crystal	space group	system	functional	remark	result	expt.
CdMg2O4Zn	P4mm	+1.6% uniaxial strain along [110]	GGA-PBEsol	-	volume 10.7 Å³/atom	-
S2SnTe2W	Imm2	-0.5% biaxial strain in the (100) plane	PET-OMat-S (machine-learned potential)	-	volume 29.7 Å³/atom	-
Cu2GeTe3	Imm2	+2% biaxial strain in the (100) plane, other dimensions held	GGA-PBE	-	DOS within ~0.2 eV of E_F 0.198 states/eV per atom	-
NbS8W3	Pmm2	-1% biaxial strain in the (010) plane	GFN1-xTB (tight binding)	-	DOS within ~0.4 eV of E_F 0.305 states/eV per atom; elastic strain energy 2.039 meV per atom; mean in-plane stress σ_∥ (positive = tensile) -2.162 GPa	-
KInF4	I-4m2	-	HSE03	-	calculated direct gap E_g,dir 5.911 eV	-
NbO6Pb2Sc	Amm2	+1% uniaxial strain along [100]	PET-OMAD-S+D3(BJ) (machine-learned potential)	-	elastic strain energy 0.801 meV per atom; tension-positive uniaxial stress 1.891 GPa	-
theta-CuGa2	P4/mmm	+4.5% biaxial strain in the (001) plane	PBE+D3(BJ)	without LO-TO splitting	highest optical phonon frequency at Γ 242 cm-1	-
AlO6Sr2Ta	P4/mmm	+0.75% biaxial strain in the (110) plane	GGA-PBEsol	-	elastic strain energy 1.310 meV per atom; mean in-plane stress σ_∥ (positive = tensile) 2.580 GPa	-
NiSb2Tl	P-4m2	-	vdW-DF-cx	-	formation energy 0.26 eV/atom	-
CdMg3O4	Pm-3m	+2% biaxial strain in the (001) plane	GGA-PBEsol	-	minimum optical phonon frequency ω_min at the Γ point (imaginary modes negative) 125.2 cm-1; relative permittivity ε_r (electronic contribution, averaged over directions) 4.009; n_avg (long-wavelength limit, mean over directions) 2.002; n_e − n_o -0.015	-
rhombohedral Sb2Se3	-	-	PBE+D3	-	C44 21.31 GPa	-
monoclinic Ge2In2O7	-	at 6 GPa	GGA-PBEsol	-	volume 12.5 Å³/atom	Ge2In2O7 (C2/m) at ambient pressure: volume = 12.54 Å³/atom (diffraction)
Ge7Si	Pmm2	-	r2SCAN+SOC	doubtful: it includes the strain energy of another functional's geometry	formation energy 0.02 eV/atom	-
Al3InN4	Pm	-	GGA-PBEsol	-	volume 11.6 Å³/atom	-
CrGa4	Im-3m	-	MS2	-	DOS within ~0.4 eV of E_F 0.138 states/eV per atom	-
As3Ga2In2Sb	Cm	-4.5% biaxial strain in the (001) plane	PET-OMAD-S (machine-learned potential)	-	volume 25.4 Å³/atom	-
HgZnS2	R3m	+2% biaxial strain in the (0001) plane	PET-OMat-S (machine-learned potential)	without LO-TO splitting	highest optical phonon frequency at Γ 300 cm-1	-
O2Ti	Fd-3m	-	GGA-PBE	without LO-TO splitting	highest optical phonon frequency at Γ 970 cm-1	O2Ti (rutile, P42/mnm): highest zone-centre phonon = 826 cm⁻¹ (Raman-active B2g mode)
Si4TiW	Amm2	-1.2% biaxial strain in the (001) plane	GGA-PBEsol	-	DOS within ~0.2 eV of E_F 0.559 states/eV per atom; elastic strain energy 4.146 meV per atom; mean in-plane stress σ_∥ (positive = tensile) -3.530 GPa	-
S2W	P63/mmc	-	PET-OMat-S+D3(BJ) (machine-learned potential)	-	volume 17.6 Å³/atom	volume = 17.68 Å³/atom (diffraction)
AlV2Zn	P4/mmm	-	SevenNet-l3i5 (machine-learned potential)	without LO-TO splitting	highest optical phonon frequency at Γ 337 cm-1	-
Mo3NbS6Se6W2	P-62m	-	rev-vdW-DF2	doubtful	DOS within ~0.4 eV of E_F 0.199 states/eV per atom	-
B4C4CuLi3	P2/m	-	PBE+D3(BJ)	doubtful: it includes the strain energy of another functional's geometry	formation energy -0.28 eV/atom	-
Zn3GaAlO6	R3m	-3% uniaxial strain along [0001]	SevenNet-0 (machine-learned potential)	-	volume 11.1 Å³/atom	-
MgO2Zn	P-4m2	+1.2% biaxial strain in the (001) plane	optB88-vdW	-	average electron effective mass 0.26 m_0	-
AlBiGaSb	P3m1	+1.5% biaxial strain in the (0001) plane	PET-OMat-S (machine-learned potential)	-	minimum optical phonon frequency ω_min at the Γ point (imaginary modes negative) 35.72 cm-1	-
LiNaO6Ta2	R3	-	SevenNet-0+D3(BJ) (machine-learned potential)	-	G_VRH 70.50 GPa; VRH Young's modulus 176.0 GPa; C11 206.3 GPa; C12 52.94 GPa; C13 78.86 GPa; C33 218.6 GPa	-
FeIr3Sn4	R3	-	GGA-PBE	not the ground state	density of states at the Fermi energy 0.595 states/eV per atom; spin polarisation near the Fermi level -65.61 %; maximum atom-resolved spin moment 1.689 μ_B	-
h-BN	P63/mmc	-1.5% uniaxial strain along [1-100]	rVV10	-	unit-cell parameter a 2.493 Å; lattice parameter c 6.647 Å; crystallographic density D_x 2.283 g cm⁻³; avg. NN distance r_NN 1.438 Å; shortest B–neighbor distance in the first coordination shell 1.438 Å; longest center-to-vertex distance in the B coordination polyhedron 1.450 Å	unstrained BN (hexagonal (h-BN), P63/mmc): a = 2.504, c = 6.666 Å; unstrained BN (hexagonal, P63/mmc): density = 2.27 g/cm³ (ceramic, sintered)
Ti5NbC3N3	Cm	-	MS2	-	calculated band-gap energy 0.00 eV	-
FeO6TeY	P-31c	-	PBE+U	-	formation energy -2.35 eV/atom	-
RbAgCl2	P-3m1	-	GGA-PBEsol	-	formation energy -1.14 eV/atom	-